PBEsol run on HfSnS₄ [Cmmm, No. 65], 0.5 GPa finished: density of states within about 0.2 eV of the Fermi level = 0.105 states/eV per atom
rev-vdW-DF2 run on Ge3Si3N8 [Pm], -1% uniaxial strain along [001] finished: computed band gap = 3.14 eV
vdW-DF-cx run on SrPbNb₂O₆ [P4/mmm, No. 123] finished: computed band gap = 0.00 eV
PBE run on Sn4Ge3C [P-43m], at 3 GPa finished: lattice constant a = 5.839 Å, density = 5.879 g/cm³, mean distance to the nearest neighbour = 2.411 Å, shortest distance from Ge to its first shell of neighbours = 2.619 Å, longest distance from Ge to its first shell of neighbours = 2.619 Å, change in volume = -4.734 %
MACE-MPA-0 (machine-learned potential) run on HfZrO₄ (hafnium zirconate) [Pmmn, No. 59], -1.6% equibiaxial strain in (001) finished: volume = 11.2 Å³/atom
Stillinger-Weber (force field) run on Cd₂ZnSeTe₂ [P3m1, No. 156], +0.8% equibiaxial strain in (101̄0) finished: volume = 30.1 Å³/atom
LDA run on AuAgIn [P6₃/mmc, No. 194] (remark: doubtful: it includes the strain energy of another functional's geometry) finished: formation energy = -0.06 eV/atom
PET-OMat-S (machine-learned potential) run on gamma''-iron mononitride, under uniaxial strain of +1.6% in the [110] direction finished: lowest optical phonon at the zone centre (negative if imaginary) = 601.2 cm⁻¹
PBE run on InGaSeTe, ultrathin sheet (remark: doubtful) finished: ionization energy = 5.34 eV
PBEsol run on TiNb₅W₂C₄ [Pm, No. 6], under uniaxial strain of +1.6% in the [001] direction finished: density of states within about 0.4 eV of the Fermi level = 0.433 states/eV per atom, energy relative to the unstrained cell = 3.510 meV/atom, uniaxial stress, positive in tension = 5.720 GPa
EAM (force field) run on FeCoPtNi [Pmmm, No. 47] finished: shear modulus (Hill average) = 51.74 GPa, Young's modulus (Hill average) = 142.0 GPa, Poisson's ratio (Hill average) = 0.372, longitudinal speed of sound in a polycrystal = 4.416 km/s, transverse speed of sound in a polycrystal = 1.992 km/s, elastic Debye temperature = 294.3 K
revPBE run on LaYGa₂O₆ [P4/mmm, No. 123] finished: volume = 11.9 Å³/atom
PBEsol run on NaNbO₃ (sodium metaniobate) [R3m, No. 160], +2.4% equibiaxial strain in (0001) finished: energy relative to the unstrained cell = 11.20 meV/atom, mean in-plane stress, positive in tension = 6.215 GPa
PBE run on La₂MnCoSi₂ [P4̄m2, No. 115] finished: lattice constant a = 4.098 Å, lattice constant c = 7.271 Å, density = 6.091 g/cm³, mean distance to the nearest neighbour = 2.584 Å, shortest distance from Mn to its first shell of neighbours = 2.353 Å, longest distance from Mn to its first shell of neighbours = 2.353 Å
HSE06@PBE run on hexagonal gallium mononitride, +2% equibiaxial strain in (0001) finished: computed band gap = 2.92 eV; vs experiment: unstrained GaN (P63mc): band gap = 3.42 eV (direct)
GFN1-xTB (tight binding) run on TiGeSi₄N₈ [Pm, No. 6] finished: volume = 11.5 Å³/atom
PET-OMAD-S+D3(BJ) (machine-learned potential) run on MoSSe [P3̄m1, No. 164], under uniaxial strain of +1.5% in the [0001] direction finished: volume = 17.7 Å³/atom
PBEsol+D3(BJ) run on KLuS₂ (potassium lutetium sulfide) [R3̄m, No. 166], +3% equibiaxial strain in (101̄0) finished: energy relative to the unstrained cell = 13.81 meV/atom, mean in-plane stress, positive in tension = 3.071 GPa
MACE-MPA-0 (machine-learned potential) run on Sn2CGe [P3m1] finished: shear modulus (Hill average) = 24.82 GPa, Young's modulus (Hill average) = 66.49 GPa, elastic constant C11 = 99.43 GPa, elastic constant C12 = 51.15 GPa, elastic constant C13 = 50.80 GPa, elastic constant C33 = 119.2 GPa
PBE run on RhNiAl₂ [P4/mmm, No. 123], 1.5 GPa (remark: without LO-TO splitting) finished: highest zone-center phonon frequency = 390 cm-1
optB88-vdW run on 1T-hafnium(IV) selenide finished: computed band gap = 0.60 eV; vs experiment: band gap = 1.1 eV
PBE run on KNaPbN2 [P-4m2], +1.5% uniaxial strain along [110] finished: uniaxial stress, positive in tension = 1.386 GPa
PET-OMat-S (machine-learned potential) run on PbCdSe₂ [R3m, No. 160] finished: formation energy = -0.50 eV/atom
PBE run on ZrHfN₂ [P4/mmm, No. 123] finished: density of states within about 0.2 eV of the Fermi level = 0.312 states/eV per atom, mean Fermi velocity = 10.11 10⁵ m/s